Calculated properties

At the r²SCAN level, AuAg2Cu2In7 (P2) (at 4 GPa) shows a maximum first-shell Au–neighbour separation r_max of 3.579 Å and a volume strain εV of -4.832 %.

At the GGA-PBEsol level, SnSi4C5 (#156) shows a calculated minimum direct band gap of 2.125 eV.

At the SevenNet-l3i5 (machine-learned potential) level, YFe3GaBi (#187) (remark: not the ground state) shows a ΔHf of -0.01 eV per atom.

At the GGA-PBEsol level, Ca2Si2Se3Te3 (#8) (lattice parameters set to Ca2Ge2Se3Te3 values) shows a near-Fermi-level density of states (DOS, window half-width ≈ 0.2 eV) of 0.237 states/eV per atom.

At the PBE0@PBE level, TaSbO5 (#107) (under 3 GPa pressure) shows a calculated electronic band gap of 4.66 eV.

In the lab, Sb (R-3m) shows a Young's modulus of 78 GPa (293 K). In the lab, Sb (rhombohedral, R-3m) shows a Poisson's ratio of 0.33 (polycrystal, derived from measured elastic moduli). In the lab, Sb (trigonal, R-3m) shows a shear modulus of 20 GPa. According to SevenNet-0 (machine-learned potential), Sb (Pm-3m) has a shear modulus (VRH average) of 23.89 GPa, a polycrystalline Young's modulus (Hill) of 60.99 GPa, an elastic stiffness constant C11 of 122.3 GPa, an elastic stiffness constant C12 of 7.14 GPa, an elastic stiffness constant C44 of 11.99 GPa and a polycrystalline Poisson's ratio ν (Hill average) of 0.277.

At the LDA level, rock-salt CaSe (#225) shows a cell volume per atom of 24.4 A^3/atom.

At the GGA-PBE level, Na2VF6 (#164) shows a lattice parameter along the a axis of 5.440 Å, a unit cell dimension c of 4.506 Å, a mass density of 3.033 g cm⁻³, a mean NN distance of 1.995 Å and a min. NN distance for V of 1.864 Å.

At the GGA-PBEsol level, a sheet of Sc2Se2Te (+2.4% biaxial strain in its plane) shows an E_vac − E_CBM of 4.62 eV.

According to HSE06@PBE, PbSiN2 (#156) (-0.5% biaxial strain parallel to (0001)) has a calculated minimum direct band gap of 1.864 eV.

According to PET-MAD-S 1.6 (machine-learned potential), La3Pb7 (#65) has a cell volume per atom of 31.0 A^3/atom.

When CdS (P63mc) is measured, the bulk modulus is 61.5 GPa. At the LDA level, wurtzite CdS (P63mc) shows a B0 of 64 GPa.

According to SCAN, RuNb2WC4 (#25) has a near-Fermi-level density of states (DOS, window half-width ≈ 0.2 eV) of 0.369 states/eV per atom.

According to PET-OMat-S (machine-learned potential), Pb2GaSbO6 (#123) has an elastic stiffness constant C44 of 69.31 GPa, a polycrystalline Poisson's ratio ν (Hill average) of 0.267, a longitudinal sound velocity vl (polycrystalline) of 5.273 km s⁻¹, an aggregate shear-wave velocity VS of 2.973 km s⁻¹ and a θD from the mean sound velocity of 418.2 K.

At the LDA level, SnHfO3 (#148) ((0001)-plane biaxial strain: +3%, cell clamped out of plane) shows an orientationally averaged effective hole mass (harmonic average) of 0.652 m_0, an E(ε) − E(0) of 20.73 meV per atom and an average in-plane stress (tensile positive) of 6.659 GPa.

At the EAM (force field) level, L12-ordered CoPd3 shows a cell volume per atom of 14.0 A^3/atom.

According to PET-OMat-S (machine-learned potential), HfVTiN3 (#164) (P-3m1 site ordering, fraction of unlike pairs = 0%) has a cell volume per atom of 10.1 A^3/atom.

According to GGA-PBEsol, HfSnO4 (#47) has an average electron effective mass of 0.31 m_0.

In the lab, GaAs (F-43m) shows a volume of 22.59 Å³/atom (diffraction). At the GGA-PBEsol level, cubic GaAs shows a cell volume per atom of 22.7 A^3/atom.

According to GGA-PBEsol, ilmenite-type CaSnO3 (-0.5% strain applied along the [0001] axis) (remark: without LO-TO splitting) has a top zone-centre optical mode of 602 cm^-1.

In experiments on Pt (Fm-3m), the bulk modulus is 282.7 GPa (298 K). At the revPBE level, Pt (Fm-3m) shows a B0 of 233 GPa.

According to GFN1-xTB (tight binding), GeSi2 (#8) (-0.75% biaxial strain parallel to (001)) has a calculated electronic band gap of 0.22 eV.

At the PET-OMAD-S (machine-learned potential) level, Ta2MoLi (#225) shows a B0 of 168 GPa.

At the PBE+U level, CaDy2Cr2O7 (#139) shows a cell volume per atom of 12.1 A^3/atom.

According to HSE06@PBE, an atomically thin sheet of WMoS4 (biaxial in-plane strain ε = -2%) has a valence band maximum below the vacuum level of 5.93 eV.

Experimentally, unstrained Cs2TiF6 (P-3m1) has a volume of 18.59 Å³/atom (295 K, diffraction). According to LDA, Cs2TiF6 (P-3m1) (+2.4% uniaxial strain along [1-100]) has a cell volume per atom of 16.8 A^3/atom.

At the GGA-PBE level, Mg2SnSiO6 (#146) (+1.5% biaxial strain parallel to (0001)) (remark: without LO-TO splitting) shows a top zone-centre optical mode of 657 cm^-1.

According to GGA-PBEsol, La4Al3FeO12 (#229) has a largest on-site spin moment of 3.915 μB.

According to GGA-PBE, an atomically thin sheet of MnPS3 (biaxial in-plane strain ε = -1.5%) has a net magnetization of 1.00 Bohr magnetons per atom.

At the PET-OMat-S (machine-learned potential) level, WMoIr2Co4 (Amm2) (+3.6% shear strain between [001] and [100]) shows an E(ε) − E(0) of 6.323 meV per atom and a stress in shear of 4.377 GPa.

At the PET-OMat-S+D3(BJ) (machine-learned potential) level, BaAg2GeS4 (#121) (+1% biaxial strain parallel to (001)) shows an E(ε) − E(0) of 1.348 meV per atom and an average in-plane stress (tensile positive) of 0.935 GPa.

According to GW (G0W0 from PBE), CaO2 (#139) has a calculated electronic band gap of 5.75 eV.